{"formula": "SrAl₂SnO₆", "sg": "I4̄2m, tetragonal", "xc": "PBEsol", "volume [Å3/atom]": 10.3}
{"formula": "MnFe2Si", "sg": "Fm-3m", "xc": "LDA", "net magnetization [μB/atom]": 0.75, "observed": "saturation moment per atom = 0.55 μB (polycrystal, 3 K, vibrating sample magnetometry)"}
{"formula": "TiWVC2", "sg": "R3m", "case": "+2.4% biaxial strain in the (0001) plane", "xc": "PBEsol", "volume [Å3/atom]": 11.3}
{"formula": "KNaH₂Te₂", "sg": "Pm, monoclinic", "case": "+1.2% [010] uniaxial strain", "xc": "PET-MAD-S 1.6 (machine-learned potential)", "volume [Å3/atom]": 27.5}